Calculated properties

r²SCAN run on Al4B32BaGe2TiW29 (P2/m) finished: formation energy = -0.39 eV/atom
r²SCAN run on Gd3NO5Ti (131) (Cmc2_1) (remark: may be polar) finished: E_surf = 1.44 J/m2
r²SCAN run on Co4NbTe4 (I4/m) finished: calculated density = 7.45 g/cm3, formation energy with respect to competing phases = 105 meV per atom, energy of cohesion = 3.98 eV/atom, DOS(EF) = 0.54 per eV per atom
r²SCAN run on MnCoB2 (manganese cobalt boride) (Amm2) finished: largest atom-resolved magnetic moment = 2.55 Bohr magnetons, net magnetization = 1.24 T, magnitude of the spin polarization at the Fermi level = 27 %, energy of the lowest non-ferromagnetic order relative to the ferromagnetic state = 43 meV per magnetic atom [expt.: Co0.5Mn0.5B (alloy, Pnma): saturation moment per atom 0.4245 μB (VSM)]
PBEsol run on O3SiSn (P2/c) finished: modulus of rigidity (G) = 31 GPa, elastic modulus = 74 GPa
HSE06 run on CoCrNbNiO6 (R3) finished: calculated band-gap energy = 3.32 eV
r²SCAN run on Sc11Ni8Bi11 intermetallic (C2), (001) surface plane (remark: on (001), next to Ni) finished: energy barrier for dissociating gaseous CH4 on the surface (r²SCAN) = 0.30 eV, DFT-r2SCAN reaction barrier for CH4 dissociation from the adsorbed molecular precursor = 0.48 eV, r2SCAN transition-state energy for CH4 dissociation = 0.30 eV
HSEsol run on In8Ga16AsN23 (Pm) finished: calculated SOC-corrected band gap = 1.76 eV, calculated density = 6.65 g/cm3, formation energy with respect to competing phases = 70 meV per atom
the RPA on parting layers (on PBEsol's orbitals, with r²SCAN+rVV10's spacing and relaxation) run on ClF2Sn (Cm) finished: exfoliation energy in the random phase approximation = 21.8 meV/Å²
HSE06 with spin-orbit coupling run on Bi2Nb3S6 (P63/mcm) finished: calculated band-gap energy = 0.00 eV
RPBE run on Mn2Ni3Sn2 intermetallic (P-4m2), (100) surface plane, slab: large finished: ΔE_H (RPBE) = -0.49 eV, CH3 adsorption energy using the revised PBE functional of Hammer, Hansen and Nørskov = 0.73 eV, energy of adsorption of H minus that of CH3 using the Hammer–Hansen–Nørskov revised PBE (RPBE) functional = -1.22 eV
r²SCAN+U run on Al2GeNiO6 (R3) finished: calculated density = 5.18 g/cm3
HSE06 run on Cr9S14 (chromium sulfide) (P6/m) finished: calculated band-gap energy = 0.00 eV
r²SCAN run on Y6VO12 (yttrium vanadium oxide) (R-3) finished: magnetization M = 0.05 μ_B/atom
HSE06 run on AgF2HI2K2 (C222_1) finished: calculated smallest direct gap = 3.79 eV, calculated SOC-corrected band gap = 3.50 eV
r²SCAN run on La2Ir intermetallic (P4_2/mnm) finished: atomic volume = 33.8 Å3/atom
r²SCAN run on Hf2TiNbC4 (hafnium titanium niobium carbide) (P2/m) finished: calculated density = 9.78 g/cm3, formation energy with respect to competing phases = 23 meV per atom, energy of cohesion = 7.75 eV/atom, DOS(EF) = 0.21 per eV per atom
r²SCAN run on V3Ni10Cu5Pb2 intermetallic (P-4m2) finished: atomic volume = 13.2 Å3/atom
r²SCAN run on CuAl intermetallic (P2/m), (100) surface plane finished: E_surf = 1.08 J/m2
HSE06 run on CuReO4 (P2/c) finished: calculated band-gap energy = 0.75 eV
r²SCAN run on BaLaCu4 (P6/mmm) finished: magnetization M = 0.00 μ_B/atom
LDA run on NaSc7Hf2N10 (sodium scandium hafnium nitride) (R3m) finished: modulus of rigidity (G) = 115 GPa, elastic modulus = 289 GPa
r²SCAN run on Cu24Al7As (copper aluminum arsenide) (Pm-3m), (111) surface plane finished: E_surf = 1.38 J/m2
r²SCAN run on Cu11ZnGa4 intermetallic (Cm) finished: formation energy = -0.10 eV/atom
HSE06 run on Y2Mg3N4 (yttrium magnesium nitride) (P6_3/mmc) finished: calculated smallest direct gap = 2.67 eV, calculated SOC-corrected band gap = 2.28 eV
r²SCAN run on Zr7Tl2C6 (R-3m) finished: calculated density = 8.11 g/cm3, energy of cohesion = 6.82 eV/atom, DOS(EF) = 0.254 per eV per atom
r²SCAN run on BFe4Ge2 (110) (I4/mcm) finished: E_surf = 1.04 J/m2
r²SCAN run on Li2GeOSe2 (Cmc21), (310) surface finished: E_surf = 0.17 J/m2
r²SCAN run on NOTi4 (P-3m1) finished: modulus of rigidity (G) = 121 GPa, elastic modulus = 302 GPa
r²SCAN+rVV10 run on In26P26SeTc (F-43m) finished: modulus of rigidity (G) = 31 GPa, elastic modulus = 81 GPa
HSE06 run on Na4In2Te3 (sodium indium telluride) (R-3m) finished: calculated band-gap energy = 1.54 eV
r²SCAN+rVV10 run on Mn2Ga2Se5 (manganese gallium selenide) (P-3m1) finished: modulus of rigidity (G) = 22 GPa, elastic modulus = 55 GPa